DFT results

W5B21 (P6_3/m) | vdW-DF3-opt2 | B0: 287 GPa
chromium germanium carbide MAX phase | PET-OMat, Reuss's bound at 300 K, on a structure that the potential relaxed and DFT didn't | B0: 162 GPa; vs experiment: bulk modulus = 182 GPa (MAX phase)
beta-silver(I) iodide | r2SCAN meta-GGA | B0: 29 GPa; vs experiment: bulk modulus = 24 GPa (B4, 295 K)
AlB2-type scandium diboride (P6/mmm) | r²SCAN+D3 | B0: 201 GPa; vs experiment: bulk modulus = 196 GPa (powder, high-pressure X-ray diffraction)
fcc iridium | optB86b-vdW | B0: 368 GPa; vs experiment: bulk modulus = 371 GPa (fcc, 298 K, annealed)
zirconium nickel stannide half-Heusler | optB88-vdW | B0: 124 GPa
cubic boron monoarsenide | revTPSS | B0: 140 GPa; vs experiment: bulk modulus = 142 GPa (cubic, single crystal)
fcc copper | r²SCAN+D4 | B0: 172 GPa; vs experiment: bulk modulus = 138 GPa (fcc)
tiemannite (mercuric selenide) | DFT (PBE) | B0: 42 GPa; vs experiment: bulk modulus = 51.66 GPa (ultrasonic elastic constants)
LiLuF4 (I41/a) | rVV10 | B0: 89 GPa; vs experiment: bulk modulus = 85 GPa (tetragonal I4_1/a, Birch-Murnaghan fit to experimental P-V data)
hcp dysprosium | r²SCAN+D3 | B0: 43 GPa; vs experiment: bulk modulus = 40.5 GPa (α, 298 K)
langasite-type catangasite | vdW-DF3-opt2 | B0: 108 GPa
chalcopyrite zinc tin diarsenide | DFT (PBE) | B0: 53 GPa
gahnite (zinc aluminate) | SCAN | B0: 216 GPa; vs experiment: bulk modulus = 204 GPa (gahnite, isothermal, third-order Birch-Murnaghan, K' = 4.9, multi-anvil XRD)
eulytite (bismuth orthosilicate) | r2SCAN meta-GGA | B0: 65 GPa
chalcopyrite zinc germanium diarsenide | DFT-LDA | B0: 74 GPa